Ag2CuAl [P4/mmm, tetragonal]; DFT (r2SCAN); theoretical band gap: 0.00 eV
GaTe (gallium(II) telluride), free-standing 2D crystal, two layers, turned 180°, Te over a hollow; LDA (VWN); theoretical band gap: 0.76 eV
ZnPb4 [Ccce, orthorhombic]; PW91; theoretical band gap: 0.00 eV
GeBiSbTe4, free-standing 2D crystal; hybrid DFT (HSE06); theoretical band gap: 0.61 eV
TiSnO4 [Cmmm, orthorhombic], 1 + 1 superlattice; GW (G0W0 from PBE); theoretical band gap: 3.04 eV
WSe2 (tungsten diselenide), free-standing 2D crystal; HSE06@PBE; theoretical band gap: 2.19 eV
rutile titania; hybrid DFT (HSE06); theoretical band gap: 3.25 eV [experiment: band gap = 3.03 eV (rutile)]
ordered Cd0.5Zn0.5S0.5Se0.5 [R3m, rhombohedral]; r²SCAN+D4; theoretical band gap: 1.67 eV [experiment: Cd0.5Zn0.5S0.5Se0.5 (wurtzite, P63mc): band gap = 2.45 eV (film, 300 K, optical transmission)]
HfTiSi2O8 [Cmmm], 2 + 2 superlattice; HSE03; theoretical band gap: 2.60 eV
Fe6NiPt [P4/mmm, tetragonal], 2 + 2 superlattice; WC; theoretical band gap: 0.00 eV
WSeTe, free-standing 2D crystal, two layers, turned 180°, Te over a hollow; rSCAN; theoretical band gap: 0.93 eV
AlGaNP [Pc, monoclinic], 2 + 2 superlattice; DFT (PBE); theoretical band gap: 0.00 eV
chalcopyrite silver gallium diselenide; DFT (PBEsol); theoretical band gap: 0.23 eV [experiment: band gap = 1.83 eV]
ScVSi2 [Pmn21, orthorhombic]; DFT (LDA); theoretical band gap: 0.00 eV
ordered Hf0.5Zr0.5SnO4 [P21, monoclinic], 2 + 2 superlattice; DFT (r2SCAN); theoretical band gap: 3.32 eV
face-centered cubic cobalt; PW91; theoretical band gap: 0.00 eV [experiment: band gap = 0 eV (A1, metallic, no gap)]